Simulation summary

According to HSE06@PBE, SiWO5 (space group No. 6) (biaxially strained by +1% in the (001) plane) has a calculated bandgap energy of 4.22 eV.
At the HSE06@PBE level, MgAg2GeTe4 (space group No. 82) (remark: doubtful: the step to a band edge, which was taken from another method's bands, may not hold here) shows a calculated bandgap energy of 0.97 eV.
Experimentally, InAs (wurtzite, P63mc) has a band gap of 0.44 eV (nanostructure, 300 K, polarized photocurrent spectroscopy). According to mBJ, wurtzite indium(III) arsenide (+2% strain along [1-100], no Poisson relaxation) has a calculated bandgap energy of 0.25 eV.
According to HSE06@PBE, TlAlF4 (thallium tetrafluoroaluminate) (space group No. 123) (under uniaxial strain of -1.5% in the [001] direction) has a calculated bandgap energy of 5.46 eV.
According to DFT (PBE), ordered Sn0.25Si0.75C (space group No. 215) (under uniaxial strain of +1.6% in the [111] direction) has a calculated bandgap energy of 1.68 eV.
At the DFT (LDA) level, TiWO5 (space group I4mm) shows a calculated bandgap energy of 0.50 eV.
At the DFT (PBEsol) level, Zr2CuSe4 (space group No. 227) (biaxially strained by -0.5% in the (110) plane) shows a calculated bandgap energy of 0.00 eV.
As measured, unstrained SrTiO3 (Pm-3m) has a band gap of 3.2 eV (powder, photoelectrochemical photocurrent spectrum). According to DFT (r2SCAN), cubic STO (biaxially strained by +2% in the (001) plane) has a calculated bandgap energy of 2.11 eV.
At the DFT (PBE) level, HfTi3O8 (space group Cmmm) (+1% biaxial strain in the (001) plane, other dimensions held) shows a calculated bandgap energy of 2.01 eV.
At the DFT (PBE) level, YFe2 (space group Fd-3m) (on the lattice of ZrFe2) shows a calculated bandgap energy of 0.00 eV.
At the DFT (PBE) level, SnSb7 (space group No. 160) (under uniaxial strain of +1% in the [11-20] direction) shows a calculated bandgap energy of 0.00 eV.
According to DFT (r2SCAN), Mg3PAs (space group No. 25) has a calculated bandgap energy of 1.66 eV.
At the GW (G₀W₀@PBEsol) level, PbSi3C4 (space group No. 156) (+1.5% strain along [11-20], no Poisson relaxation) shows a calculated bandgap energy of 0.86 eV.
At the PW91 level, MgHgH3F (space group No. 38) (at 8 GPa) shows a calculated bandgap energy of 0.66 eV.
At the hybrid DFT (HSE06) level, NaCuSe (space group No. 129) (under uniaxial strain of +1% in the [110] direction) shows a calculated bandgap energy of 1.25 eV.
At the HSE06@PBE level, TaSbO5 (space group No. 107) shows a calculated bandgap energy of 3.80 eV.
In experiments on InGaO3 (β-Ga2O3 type, C2/m) at ambient pressure, the band gap is 3.3 eV (approximate). At the DFT (PBEsol) level, InGaO3 (space group No. 12) (at 16 GPa) shows a calculated bandgap energy of 1.75 eV.
According to HSE06@PBE, an atomically thin sheet of GaSe (gallium(II) selenide) (ε_biax = -1.2% in plane) has a calculated bandgap energy of 3.21 eV.
According to DFT (PBE), PtAsCu6 (space group No. 225) has a calculated bandgap energy of 0.00 eV.
At the DFT (PBE) level, VSn2 (space group No. 70) (under uniaxial strain of +1.6% in the [010] direction) shows a calculated bandgap energy of 0.00 eV.
At the DFT (LDA) level, HfTiAg (space group No. 107) (biaxially strained by +1% in the (100) plane) shows a calculated bandgap energy of 0.00 eV.
According to HSE06@PBE, InGaSeTe (space group R3m) (+1.5% biaxial strain in the (0001) plane) has a calculated bandgap energy of 0.28 eV.
At the DFT (PBEsol) level, tetragonal NbRu (at 5 GPa) shows a calculated bandgap energy of 0.00 eV.
According to HSE03, SbFeO2F2 (space group No. 15) has a calculated bandgap energy of 2.01 eV.